First-principles data

When CeZr3O8 in I-42m is calculated with r2SCAN, the G is 50 GPa and the Young's modulus E is 137 GPa. We ran HSE06 on SrTlCl3 in Pnma and found that its computed direct gap E_g^dir is 5.22 eV. We ran r2SCAN+rVV10 on Bi2InK2 in C2/m and found that its elongation of the Wulff shape is 1.11, its flatness of the minimum-surface-energy crystal shape is 1.785, its proportion of the equilibrium particle surface occupied by the dominant facet type is 43 %, its area-weighted mean surface energy from the Wulff construction is 0.30 J/m², its formation energy of a 5 nm nanoparticle is -0.328 eV per atom and its sphericity (Wulff construction) is 0.86. We ran HSE06 on Cd2GeSe4 in I-42m and found that its ΔH_f is -0.6 eV per atom. When the (10-13) surface of B82-Zr2Al in P63/mmc is calculated with r2SCAN+rVV10, the WF is 3.7 eV. We ran an optimally tuned hybrid with spin-orbit coupling on ScCuSrS3 in Cmcm and found that its computed band gap is 2.3 eV. Experimentally, it has a band gap of 2.24 eV (powder, diffuse reflectance). We ran r2SCAN on the (110) surface of CrFe4 in Fmmm and found that its specific surface energy is 2.7 J/m². We ran a learned potential, on slabs that it relaxed and DFT didn't on La4Ge3 in I-43d (face: (1 0 0)) and found that its area-weighted surface energy of the Wulff shape (MLIP-relaxed slabs, no DFT relaxation) is 1.15 J/m², its percentage area of the dominant form in the equilibrium habit, from slabs optimised with a machine-learned interatomic potential and not DFT is 41 %, its equilibrium crystal shape (ECS) flatness (slabs relaxed by ML potential, not DFT) is 1, its equilibrium crystal shape (ECS) elongation from MLFF-relaxed slabs without DFT relaxation is 1, its Wulff shape sphericity (MLIP-relaxed slabs, no DFT relaxation) is 0.98 and its area fraction of {100} facets in the Wulff shape (MLIP-relaxed slabs, no DFT relaxation) is 12.7 %. We ran r2SCAN on the (0001) surface plane of V2Nb2BaO11 in R-3m and found that its IP is 5.6 eV. We ran r2SCAN+rVV10 on the (110) surface plane of PdLi2Ge in F-43m and found that its specific surface energy is 1.1 J/m². We ran r2SCAN on SnPdSm in Pnma (species: O2) and found that its energy liberated on incorporation of O2 is 9.89 eV per molecule and its first-step O2 uptake by mass is 2.6 %. When the (01-11) surface plane of TaTi5C3 in P-3m1 is calculated with r2SCAN, the specific surface energy is 2.5 J/m². We ran r2SCAN on Sr23PtNb4O32 in Amm2 and found that its ΔH_f is -2.9 eV per atom. We ran r2SCAN on Zr31VN32 in Pm-3m and found that its ΔH_f is -1.9 eV per atom. We ran derived from a search for surface states (r2SCAN+rVV10) on Mg3Zn2Te5 in I-4m2 (remark: may differ on a face or cut of like energy) and found that its surface band gap as a percentage of the bulk gap at the semi-local level is 100 %. We ran HSEsol on Zn12CdMg3Te16 in I-4m2 and found that its cell volume per atom is 29 Å^3/atom. When Co2CuSnGe in Pmma is calculated with r2SCAN+rVV10, the net magnetization is 0.2 μB/atom. When O in an interstitial position in Cd2GeSiP4 in I-4 is calculated with r2SCAN, against HSE06's band edges, the acceptor energy level E_A measured from the top of the valence band is 2.04 eV and the distance of the deepest charge transition level from the closer band edge is 0.05 eV. We ran r2SCAN+rVV10 on BiSb2Te4 in R-3m and found that its density ρ is 6.96 g/cc, its decomposition energy (negative if stable) is 78 meV per atom, its cohesive energy is 2.69 eV per atom and its total DOS at the Fermi energy is 0.49 per eV per atom. We ran r2SCAN+rVV10 on GaHfCu2 in P6_3/mmc and found that its ΔH_f is -0.3 eV per atom. We ran r2SCAN on ZrRh3B in Pm-3m (remark: −2.62 eV on another face) and found that its E_ads(S) from r2SCAN is -3.117 eV. We ran HSE06 on MgSnAs2O8 in C2/m and found that its ΔH_f is -1.6 eV per atom. When the (10-12) surface plane of Sc2LaN3 in P-3m1 is calculated with r2SCAN, the IP is 3.2 eV. We ran r2SCAN on Ni2MgNd2 in P4/mbm and found that its ΔH_f is -0.3 eV per atom.